Simulation summary

## SrB4O7 [#5]
hybrid DFT (HSE06) results
calculated band gap E_g: 9.12 eV
measured: SrB4O7 (orthorhombic Pmn21): optical gap = 10.33 eV (optical absorption edge)

## CoHfSi [#62]
DFT (r2SCAN) results
calculated band gap E_g: 0.00 eV

## Ti8ScN9 [#139]
DFT (r2SCAN) results
calculated band gap E_g: 0.00 eV

## GaMgON [#29]
hybrid DFT (HSE06) results
calculated band gap E_g: 3.43 eV